Calculated properties

LiAlHf$_{2}$O$_{6}$ (lithium aluminum hafnium oxide) (Pmm2) | MACE-MPA-0 (machine-learned potential) | cell volume per atom: 12.9 A^3/atom
simple cubic Sn | GGA-PBE | mass density: 6.698 g/cm3 | mean NN distance: 3.087 Å | lattice constant a: 3.087 Å | average of the 6 shortest interatomic distances from the Sn site: 3.087 Å; vs lab value: Sn (white tin (β, body-centred tetragonal), I41/amd): density = 7.3 g/cm³
RuAl$_{2}$ intermetallic (I4/mmm) | MACE-MPA-0 (machine-learned potential) | elastic modulus C$_{44}$: 144.7 GPa | ν$_{H}$: 0.233 | polycrystalline P-wave velocity: 7.240 km/s | transverse wave speed c$_{T}$ in a polycrystalline solid: 4.271 km/s | θ$_{D}$^el: 587.6 K; vs lab value: RuAl2 (orthorhombic TiSi2 type, Fddd): Debye temperature = 520 K (ceramic, from elastic constants, ultrasonic pulse echo)
SiS2 (C2) | PBE+D3 | m$_{h}$* (harmonic average over directions): 1.293 mₑ
NbRu2Mn (Fm-3m) | LDA | magnetic moment: 1.00 Bohr magnetons per atom
NiCu$_{2}$O$_{4}$ (nickel copper oxide) (I4$_{1}$/a) | LDA | formation enthalpy: -0.90 eV atom⁻¹
VSn$_{2}$S$_{6}$ (vanadium tin sulfide) (P$\bar{3}$m1), under an applied pressure of 1 GPa | HSEsol | magnetic moment: 0.11 Bohr magnetons per atom
HfTiO$_{4}$ (hafnium titanium oxide) (P2$_{1}$/m) | r²SCAN | computed min. direct gap: 3.816 eV
GeSnO4 (P321) | r²SCAN | cell volume per atom: 20.5 A^3/atom
InGaPSb (Pmm2), +1.2% biaxial strain in the (100) plane | GGA-PBE (remark: without LO-TO splitting) | ω$_{max}$(Γ): 284 cm^-1
GeSi4C4Sn (Imm2), -1% biaxial strain in the (001) plane | GGA-PBE (remark: doubtful) | E$_{strain}$: 2.497 meV/atom
SnK$_{2}$GeBr$_{6}$ (Pm) | PET-MAD-S 1.6 (machine-learned potential) (remark: without LO-TO splitting) | ω$_{max}$(Γ): 223 cm^-1
Co$_{3}$GaSnS$_{2}$ (cobalt gallium tin sulfide) (R$\bar{3}$m) | PET-OMat-S (machine-learned potential) | bulk elastic modulus: 108 GPa
PdPt$_{2}$NiSi$_{4}$ (palladium platinum nickel silicide) (Pm), [001], [100] shear strain component = +4.5% | r2SCAN+rVV10 | DOS within ~0.2 eV of E$_{F}$: 0.261 states/eV per atom
2H-GaSb | AM05 | cell volume per atom: 29.2 A^3/atom
cubic K2SnCl6 (Fm-3m), +2% uniaxial strain along [111], other dimensions held | PET-OMat-S (machine-learned potential) | E$_{strain}$: 0.723 meV/atom | uniaxial normal stress (compression negative): 0.374 GPa
MgHfInC (magnesium hafnium indium carbide) (P$\bar{6}$m2) | SevenNet-l3i5 (machine-learned potential) | cell volume per atom: 18.2 A^3/atom
WMoO6 (P4mm) | rSCAN (remark: doubtful: it includes the strain energy of another functional's geometry) | formation enthalpy: -2.19 eV atom⁻¹
AuAg3In (R3m), +3% biaxial strain in the (0001) plane, other dimensions held | PET-OMAD-S (machine-learned potential) | E$_{strain}$: 18.53 meV/atom | mean biaxial stress (tension positive): 5.213 GPa
CdSn$_{4}$S$_{5}$ (cadmium tin sulfide) (I4/mmm), under biaxial strain of -0.75% in the (001) plane | vdW-DF-C09 | cell volume per atom: 23.4 A^3/atom
AlN (aluminum nitride) | GW (G₀W₀@LDA) | computed band gap E$_{g}$: 5.85 eV; vs lab value: band gap = 6.23 eV (wurtzite)
BaTaO$_{3}$ (barium tantalum oxide) (Pm$\bar{3}$m) | GGA-PBEsol | DOS within ~0.2 eV of E$_{F}$: 0.226 states/eV per atom | arithmetic mean of the Voigt and Reuss shear moduli: 95.45 GPa | Young's modulus E in the Hill approximation: 246.6 GPa | elastic modulus C$_{11}$: 382.3 GPa | elastic modulus C$_{12}$: 104.9 GPa | elastic modulus C$_{44}$: 74.02 GPa
Ti2NbN3 (C2/m) | MACE-MPA-0 (machine-learned potential) | min. optical phonon freq. at Γ (imag. as negative): 111.8 cm^-1
wurtzite AlAs, under biaxial strain of +2.4% in the (10$\bar{1}$0) plane | GGA-PBEsol (remark: without LO-TO splitting) | ω$_{max}$(Γ): 346 cm^-1; vs lab value: unstrained AlAs (zinc blende, F-43m): highest zone-centre phonon = 363 cm⁻¹ (Raman)